DFT results

Crystal & Symmetry & Case & Method & Remark & Result & lab value \\
\hline
orthorhombic Pt$_{2}$NiZn & Cmmm, No. 65 & - & DFT (PBEsol) & without LO-TO splitting & top zone-centre optical mode 244 cm^-1 & - \\
monoclinic In$_{4}$BP$_{3}$Sb$_{2}$ & Cm, No. 8 & - & PET-MAD-S 1.6+D3(BJ) (machine-learned potential) & - & transverse acoustic velocity v$_{T}$ in polycrystalline form 2.482 km/s; Debye temperature from elastic wave velocities 281.4 K & - \\
orthorhombic Ir$_{2}$CuPtAl$_{4}$ & C222, No. 21 & - & DFT (r2SCAN) & - & calculated electronic band gap 0.00 eV & - \\
tetragonal YRuZn$_{2}$ & I4/mmm, No. 139 & - & PET-OMAD-S (machine-learned potential) & - & V/N 16.3 A^3/atom & - \\
La2PdCu & Amm2 & - & hybrid DFT (HSE06) & - & heat of formation -0.56 eV per atom & - \\
tetragonal LiPN$_{2}$ & I$\bar{4}$2d, No. 122 & - & PET-OMAD-S (machine-learned potential) & - & Voigt–Reuss–Hill shear modulus 98.83 GPa; Young's modulus (Voigt–Reuss–Hill average) 237.8 GPa; elastic stiffness coefficient c$_{11}$ 257.6 GPa; elastic stiffness coefficient c$_{12}$ 16.97 GPa; elastic stiffness coefficient c$_{13}$ 113.4 GPa; elastic stiffness coefficient c$_{33}$ 208.1 GPa & - \\
CaTlInBr4 & Cm & - & DFT (PBEsol) & - & average high-frequency dielectric constant 4.382; mean long-wavelength refractive index 2.093 & - \\
AgGaSe2 & P42/m & - & r²SCAN+rVV10 & - & calculated electronic band gap 2.45 eV & AgGaSe2 (I-42d): band gap = 1.7 eV (optical absorption edge) \\
tetragonal BaPtTe & I4$_{1}$md, No. 109 & - & DFT (LDA) & - & electronic DOS in a window of about ±0.4 eV centered on the Fermi energy 0.214 states/eV per atom & - \\
InAl4P5 & R3m & - & DFT (LDA) & - & heat of formation -0.54 eV per atom & - \\
tetragonal Pt$_{4}$S$_{3}$O & I$\bar{4}$2m, No. 121 & - & PET-OMAD-S (machine-learned potential) & - & bulk elastic modulus 141 GPa & - \\
tetragonal WAl$_{3}$ & P4/mmm, No. 123 & - & PET-OMat-S (machine-learned potential) & - & V/N 16.0 A^3/atom & - \\
rhombohedral LiNbS$_{3}$ & R3c, No. 161 & - & DFT (r2SCAN) & - & calculated minimum direct band gap 1.284 eV & - \\
BaO$_4$PtRb$_2$ & I$\bar{4}$m2 & - & hybrid DFT (HSE06) & doubtful & calculated minimum direct band gap 0.636 eV & - \\
Os2Se5 & C2/m & - & DFT (r2SCAN) & - & D$_{calc}$ 7.757 g/cm3; average nearest-neighbor distance 2.378 angstrom; lattice parameter a 11.39 angstrom; lattice parameter b 4.806 angstrom; c lattice constant 7.837 angstrom; lattice parameter β (conventional cell) 129.3 deg & - \\
21R-carborundum & R3m, No. 160 & under uniaxial strain of +3.6% in the [1$\bar{1}$00] direction, other dimensions fixed & DFT (PBEsol) & without LO-TO splitting & top zone-centre optical mode 916 cm^-1 & unstrained SiC (3-layer polytype, F-43m): highest zone-centre phonon = 795 cm⁻¹ (Raman) \\